Computed values

WO3 (space group P4/nmm) by SevenNet-l3i5 (machine-learned potential) -> volume 14.5 Å³ per atom [lab value: volume = 13.83 Å³/atom (diffraction)]
B2 AlPt (space group No. 221) by PBE -> volume 14.7 Å³ per atom
Cu2InAlO4 (space group No. 164) by PBE -> volume 12.2 Å³ per atom
SnSi4CGe4 (space group No. 160) by PET-MAD-S 1.6 (machine-learned potential) -> volume 20.4 Å³ per atom